First-principles data

ordered Cs0.5Na0.5Br in P4/nmm
functional: N12-SX
calculated electronic band gap: 5.01 eV

MgHg4Se2Te3 in I-4m2
functional: SevenNet-l3i5 (machine-learned potential)
lowest zone-center optical phonon frequency (negative if imaginary): 15.74 cm^-1

Ba4AsTe3 in Pm-3m, on the lattice of Ba4AsSe3
functional: DFT-PBEsol
compression modulus: 58 GPa

V5CuC2 in Immm, on the lattice of V5AuC2
functional: DFT-HSE06
calculated electronic band gap: 0.00 eV

C6H14F2N2O10Sn2 in P-1, at 1 GPa
functional: TASK
calculated minimum direct band gap: 3.511 eV

Nb5Fe4Au in P4/mmm
functional: MACE-MPA-0 (machine-learned potential)
remark: without LO-TO splitting
maximum zone-center phonon frequency (no LO-TO splitting): 220 cm^-1

Ta5Fe in Cmmm
functional: DFT-PBEsol
density of states N(E) averaged over approximately EF ± 0.2 eV: 0.878 states/eV per atom
spin polarisation in the vicinity of the Fermi level: 1.73 %
largest atomic spin magnetic moment: 0.374 μ_B

MnAu4Cd3 in I4/mmm
functional: DFT-r2SCAN
density of states N(E) averaged over approximately EF ± 0.2 eV: 0.250 states/eV per atom
spin polarisation in the vicinity of the Fermi level: -3.90 %
largest atomic spin magnetic moment: 4.178 μ_B

Ca2Ni2Cu in Immm
functional: PBEsol+DMFT
largest persistent d-electron local moment in the paramagnet: 0.070 μ_B
maximum instantaneous local moment of a d shell: 0.895 μ_B
quasi-particle mass in units of the bare band mass: 1.228

ZrIrSn in P-62m
functional: DFT-r2SCAN
unit-cell parameter a: 7.313 Å
cell parameter along the c axis: 3.746 Å
density ρ: 11.55 g/cm3
mean nearest-neighbour (NN) spacing: 2.768 Å
lab value: a = 7.32, c = 3.661 Å (diffraction)

MnCo4Pd4 in I4/mmm
functional: DFT-r2SCAN
compression modulus: 173 GPa

SOI2 in P21/m
functional: r²SCAN+D3(BJ)
G_VRH: 7.12 GPa
E_VRH: 17.13 GPa
Hill-averaged Poisson ratio: 0.203

In2YAl2N5 in I-4m2
functional: r²SCAN+rVV10
me*: 0.19 m_0

Al2BiSbO8 in Immm
functional: DFT-PBEsol
hole eff. mass (directional harmonic avg.): 1.277 m_0
G_VRH: 105.7 GPa
E_VRH: 269.3 GPa
Hill-averaged Poisson ratio: 0.274
longitudinal wave speed cL in a polycrystal: 7.173 km/s

Nb2PdTe4 in C2/m
functional: DFT-PBEsol
remark: without LO-TO splitting
maximum zone-center phonon frequency (no LO-TO splitting): 247 cm^-1

Pb3HgS4 in P-43m
functional: r²SCAN-L
cell volume per atom: 33.4 Å^3/atom

TaWN in P4/nmm
functional: OFR2
cell volume per atom: 12.4 Å^3/atom

TiSSe in I2_12_12_1, -1% uniaxial strain along [010]
functional: DFT-HSE06
calculated minimum direct band gap: 2.184 eV

Mo4GaPbC2 in P-6m2
functional: DFT-r2SCAN
density of states N(E) averaged over approximately EF ± 0.2 eV: 0.582 states/eV per atom

L12 PtNi3 in Pm-3m, +2% biaxial strain in the (111) plane
functional: PBEsol+SOC
total magnetic moment per atom: 0.56 μ_B/atom
lab value: unstrained PtNi3 (Cu3Au type, Pm-3m): saturation moment per atom 0.415 μB (0 K, ordered state)

Au2HgSiSe4 in I-42m
functional: DFT-PBEsol
E_f: -0.11 eV per atom

Fe3Sn2 in R-3m, at 4.5 GPa
functional: DFT-PBEsol
dilatation ΔV/V: -3.619 %

CeFe2In3 in P6/mmm
functional: DFT-PBEsol
remark: doubtful
density ρ: 8.270 g/cm3
mean nearest-neighbour (NN) spacing: 2.794 Å
unit-cell parameter a: 5.681 Å
cell parameter along the c axis: 4.283 Å
average distance from the In site to its 8 nearest neighbors: 2.769 Å

Cd2AlO4 in I4/mmm
functional: DFT (LDA)
calculated electronic band gap: 0.00 eV